optB88-vdW gives the (10-10) surface of Hf4In2BN (P-3m1) (14.4 Å film) (remark: doubtful: it includes the strain energy of another functional's geometry) a surface energy of 2.32 J/m². Experimentally, UO2Cl2 (Pnma) has a volume of 20.99 Å³/atom (diffraction). MACE-MPA-0+D3(BJ) (machine-learned potential) predicts that uranyl chloride (R-3m) has a mean atomic volume of 20.6 Å^3/atom. GGA-PBEsol predicts that the (11-20) surface of Ti4AlC2S (P-6m2) (6.2 Å film) has a surface energy of 2.56 J/m². GGA-PBEsol gives Mg3HgSSe3 (Pm) a K0 of 50 GPa.